DFT results

| formula | symmetry | case | expt. | functional | result |
|---|---|---|---|---|---|
| Ga$_3$PAs$_2$ | No. 156 | - | - | r2SCAN meta-GGA | lattice constant a 3.955 Å; lattice constant c 9.693 Å; density 4.931 g/cm³; mean distance to the nearest neighbour 2.405 Å |
| PbTiZrO$_2$ | No. 63 | - | - | GGA-PBEsol | lattice constant a 5.042 Å; lattice constant b 11.87 Å; lattice constant c 5.066 Å; density 8.287 g/cm³; mean distance to the nearest neighbour 2.284 Å |
| ordered Ba$_{0.5}$Ca$_{0.5}$N$_2$ | No. 5 | - | - | r2SCAN meta-GGA | lattice constant a 6.678 Å; lattice constant b 4.135 Å; lattice constant c 6.944 Å; density 4.162 g/cm³; mean distance to the nearest neighbour 1.640 Å; mean distance from Ca to its 10 nearest neighbours 2.639 Å |
| ordered Hg$_{0.2}$Zn$_{0.8}$Te$_{0.8}$S$_{0.2}$ | No. 82 | - | - | HSE06 hybrid DFT | lattice constant a 9.597 Å; lattice constant c 6.078 Å; density 5.960 g/cm³; mean distance to the nearest neighbour 2.541 Å |
| GaS (gallium monosulfide) | No. 166 | - | a = 3.605, c = 23.45 Å (3-layer polytype, powder X-ray diffraction); GaS (P63/mmc): density 3.86 g/cm³ (298 K) | r²SCAN+D3(BJ) | lattice constant a 3.586 Å; lattice constant c 23.17 Å; density 3.931 g/cm³; mean distance to the nearest neighbour 2.328 Å; shortest distance from S to its first shell of neighbours 2.328 Å; longest distance from S to its first shell of neighbours 2.328 Å |
| BiCaO$_2$I | No. 63 | - | - | HSE06 hybrid DFT | lattice constant a 5.740 Å; lattice constant b 13.43 Å; lattice constant c 5.645 Å; density 6.226 g/cm³; mean distance to the nearest neighbour 2.509 Å; mean distance from Ca to its 4 nearest neighbours 2.333 Å |
| InYGe$_2$O$_7$ | No. 5 | - | - | r2SCAN meta-GGA | lattice constant a 6.878 Å; lattice constant b 8.931 Å; lattice constant c 4.900 Å; density 5.187 g/cm³; mean distance to the nearest neighbour 1.828 Å; β of the conventional cell 101.4 ° |
| thortveitite-type indium pyrosilicate | - | -2.4% uniaxial strain along [010] | In2Si2O7 (C2/m): a = 6.626, b = 8.604, c = 4.707 Å (single crystal, 300 K, single-crystal X-ray diffraction, on the paper's own axes); unstrained In2Si2O7 (C2/m): density 5112 kg/m³ | r2SCAN meta-GGA | lattice constant a 6.676 Å; lattice constant b 8.427 Å; lattice constant c 4.754 Å; density 5.056 g/cm³; mean distance to the nearest neighbour 1.713 Å; shortest distance from In to its first shell of neighbours 2.112 Å |
| Al$_4$NAs$_2$Sb | No. 121 | at 0.5 GPa | - | r2SCAN meta-GGA | lattice constant a 5.492 Å; lattice constant c 10.59 Å; density 4.092 g/cm³; mean distance to the nearest neighbour 2.162 Å; mean distance from the Al site to its first shell of neighbours 1.949 Å |
| Al$_3$Pd$_2$La | No. 191 | - | a = 5.508, c = 4.227 Å (diffraction) | r2SCAN meta-GGA | lattice constant a 5.499 Å; lattice constant c 4.257 Å; density 6.445 g/cm³; mean distance to the nearest neighbour 2.742 Å |
| ordered In$_{0.25}$Ga$_{0.75}$N | No. 115 | - | - | r2SCAN meta-GGA | lattice constant a 3.263 Å; lattice constant c 9.318 Å; density 6.362 g/cm³; mean distance to the nearest neighbour 1.984 Å; shortest distance from N to its first shell of neighbours 1.960 Å; longest distance from N to its first shell of neighbours 2.135 Å |
| ordered YAl$_{0.5}$In$_{0.5}$O$_3$ | No. 8 | -1% biaxial strain in the (100) plane | - | HSE06 hybrid DFT | lattice constant a 6.142 Å; lattice constant b 10.44 Å; lattice constant c 11.77 Å; density 5.488 g/cm³; mean distance to the nearest neighbour 1.989 Å; shortest distance from O to its first shell of neighbours 1.833 Å |